Simulation summary

| formula | symmetry | case | observed | functional | remark | result |
|---|---|---|---|---|---|---|
| Hf$_{2}$NbSnS$_{8}$ (hafnium niobium tin sulfide) | P2/m, No. 10 | +2% uniaxial strain along [001] | - | HISS+SOC | - | calculated E$_{g}$ 0.00 eV |
| YCoIn5 | P4/mmm | +1.6% uniaxial strain along [001] | - | SCAN | - | N(E) within ~0.2 eV of E$_{F}$ 0.332 states/eV per atom |
| CoMnNi$_{4}$ intermetallic | Pm, No. 6 | - | - | HSE06 hybrid DFT | - | calculated E$_{g}$ 0.00 eV |
| Hf$_{4}$CrCN$_{4}$ | I4mm, No. 107 | - | - | GGA-PBEsol | - | crystallographic density D$_{x}$ 12.45 g/cm3; mean nearest-neighbour distance 2.158 angstrom; a-axis lattice constant 3.166 angstrom; length of lattice vector c 22.21 angstrom; average Hf-site bond length (6 nearest neighbors) 2.241 angstrom |
| ZrS$_{2}$ (zirconium sulfide) | R$\bar{3}$m, No. 166 | - | - | DFT-LDA | - | VRH shear modulus G 18.76 GPa; isotropic Young's modulus in the Voigt–Reuss–Hill (VRH) scheme 48.70 GPa; C11 143.8 GPa; C12 29.87 GPa; C13 9.97 GPa |
| LaSb (lanthanum antimonide) | F$\bar{4}$3m, No. 216 | - | LaSb (NaCl type, Fm-3m): formation enthalpy = -70.8 kcal/mol, or -1.54 eV/atom | GGA-PBEsol | - | formation energy -0.61 eV/atom |
| Ruddlesden-Popper Sr$_{2}$TiO$_{4}$ | I4/mmm, No. 139 | +1.5% biaxial strain in the (001) plane, other dimensions held | - | GGA-PBEsol | - | directional harmonic mean hole mass ⟨1/m$_{h}$*⟩⁻¹ 1.480 m_0; energy difference ΔE with respect to the unstrained lattice 5.488 meV per atom; half-trace of the in-plane stress tensor (compression negative) 4.503 GPa |
| V$_{2}$Sn$_{3}$Se$_{10}$ (vanadium tin selenide) | C2/m, No. 12 | - | - | rVV10 | - | average volume per atom 24.8 Å3/atom |
| Ba$_{3}$SrRh$_{2}$O$_{9}$ (barium strontium rhodium oxide) | P$\bar{3}$m1, No. 164 | at 1.5 GPa | - | r2SCAN meta-GGA | - | average volume per atom 15.3 Å3/atom |
| δ-WN | P$\bar{6}$m2, No. 187 | +3% uniaxial strain along [0001] | unstrained WN (P-6m2): volume = 10.23 Å³/atom (diffraction) | r²SCAN-L | - | average volume per atom 10.5 Å3/atom |
| C$_{9}$H$_{5}$N | P$\bar{1}$, No. 2 | - | - | r²SCAN+rVV10 | doubtful | conduction-band effective mass 2.05 m_0 |
| SnPt2O6 | C2/m | +4.5% shear strain between [001] and [010] | - | HSE06+D3 | - | calculated minimum vertical band gap 3.560 eV; energy difference ΔE with respect to the unstrained lattice 5.112 meV per atom; shearing stress (τ) 2.935 GPa |